Within r2SCAN, rhombohedral Li$_{2}$Lu$_{2}$Pd$_{2}$SnSi [R3m, no. 160] is found to have a volume of 17.0 Å³/atom.
Within AM05, tetragonal Sc$_{2}$VAsO$_{8}$ [I$\bar{4}$, no. 82] is found to have a formation energy of -2.50 eV/atom.
Within PBEsol, VIr2Zn [P4/mmm] is found to have a bulk modulus K of 253 GPa.
Within rVV10, monoclinic C$_{2}$I$_{4}$O$_{2}$Pt$_{2}$ [C2/c, no. 15] (remark: doubtful) is found to have a m$_{e}$* of 1.39 m₀.
tetragonal Cu$_{4}$Fe$_{3}$Ni [P$\bar{4}$m2, no. 115] was studied in r2SCAN, where its density of states within about 0.2 eV of the Fermi energy equals 0.528 states/eV per atom, its electron spin polarization in an energy window around E$_{F}$ equals -54.27 % and its highest spin moment of any atom equals 2.945 μB.
Within MACE-MPA-0 (machine-learned potential), tetragonal SrAu$_{2}$O$_{2}$ [I4$_{1}$/amd, no. 141] is found to have a formation energy of -1.21 eV/atom.
Within sX-LDA, tetragonal Rb$_{2}$ZnSnTe$_{4}$ [I$\bar{4}$2m, no. 121] (-1.5% axial strain in the [001] direction) is found to have a m$_{e}$* of 0.34 m₀.
orthorhombic Ca$_{2}$IrRhZn$_{4}$ [Amm2, no. 38] was studied in r2SCAN, where its volume equals 18.9 Å³/atom.
orthorhombic BeZnSeTe [Pmm2, no. 25] (-2% isotropic strain within the (010) plane) was studied in TASK, where its calculated smallest direct gap equals 2.416 eV.
Within r2SCAN, monoclinic RbNaZnO$_{2}$ [C2/c, no. 15] is found to have a volume of 15.7 Å³/atom.
Within PBEsol, orthorhombic Ta$_{7}$In [Cmmm, no. 65] is found to have a density of states within about 0.2 eV of the Fermi energy of 0.771 states/eV per atom.
monoclinic BaCa$_{3}$Ge$_{4}$O$_{12}$ [Pm, no. 6] (-1.2% isotropic strain within the (100) plane) was studied in HSE06, where its calculated band gap E$_{g}$ equals 3.15 eV.
Within r²SCAN+D3(BJ), triclinic C$_{34}$H$_{42}$N$_{6}$NiS$_{4}$ [P$\bar{1}$, no. 2] (P = 2 GPa) is found to have a volume of 8.7 Å³/atom. When C34H42N6NiS4 (P-1) at ambient pressure is measured, the volume is 10.96 Å³/atom (296 K, diffraction).
Within rev-vdW-DF2, tetragonal copper peroxide [P4$_{2}$/mnm, no. 136] is found to have a volume of 9.6 Å³/atom. As measured, CuO2 (Fmmm) has a volume of 18.93 Å³/atom (diffraction).
Within r2SCAN, tetragonal PtCu$_{3}$ [P4/nmm, no. 129] (+2.4% isotropic strain within the (001) plane) is found to have an a of 2.789 Å, a volumetric mass density of 12.80 g/cm^3, an average nearest-neighbor distance ⟨d$_{NN}$⟩ of 2.504 Å, a shortest Pt–neighbor distance in the first coordination shell of 2.611 Å, a maximum first-shell Pt–neighbour separation r$_{max}$ of 2.824 Å and a perpendicular strain ε$_{⊥}$ along the (001) normal of -4.635 %.
Within r²SCAN+D3(BJ), orthorhombic C$_{18}$Br$_{6}$ [Fdd2, no. 43] (P = 3 GPa) is found to have a calculated smallest direct gap of 1.440 eV.
Within PBEsol, Sn2TaZrO6 [R3m] is found to have a density of states within about 0.2 eV of the Fermi energy of 0.476 states/eV per atom.
monoclinic Sc$_{2}$AlGaN$_{4}$ [Pm, no. 6] (P = 5 GPa) was studied in PBEsol, where its a equals 6.131 Å, its cell parameter along the b axis equals 3.403 Å, its c equals 8.853 Å, its volumetric mass density equals 4.362 g/cm^3, its average nearest-neighbor distance ⟨d$_{NN}$⟩ equals 1.945 Å and its shortest N–neighbor distance in the first coordination shell equals 1.880 Å.
monoclinic PbCd$_{2}$ZnSe$_{4}$ [Cm, no. 8] was studied in HSE06, where its calculated smallest direct gap equals 1.959 eV.
Within HSE06+D3(BJ), monoclinic C$_{6}$H$_{5}$N$_{3}$OSe [P2$_{1}$, no. 4] (P = 6 GPa) is found to have a m$_{e}$* of 3.04 m₀.
Within r²SCAN+D3(BJ), monoclinic Al$_{4}$Ge$_{4}$Te$_{3}$S [Pm, no. 6] (using the Ga$_{4}$Ge$_{4}$Te$_{3}$S cell parameters) is found to have a calculated smallest direct gap of 0.966 eV.
Within PET-OMat-S (machine-learned potential), monoclinic TiPtSe$_{4}$ [P2/m, no. 10] (remark: doubtful: it includes the strain energy of another functional's geometry) is found to have a formation energy of -0.67 eV/atom.
tetragonal Mg$_{2}$Pt$_{5}$P$_{2}$ [P4/mmm, no. 123] was studied in r²SCAN+rVV10, where its calculated band gap E$_{g}$ equals 0.00 eV.
Within PBEsol, tetragonal V$_{3}$B$_{2}$ [P4/mbm, no. 127] (+1.6% biaxial strain parallel to (001), zero out-of-plane strain) (remark: doubtful: two programs disagree under PBEsol) is found to have an optical reflectance for 589 nm light of 48.89 %, a 589 nm extinction coefficient of 2.655, a RI at 193 nm of 1.423 and a 193 nm extinction coefficient of 2.122.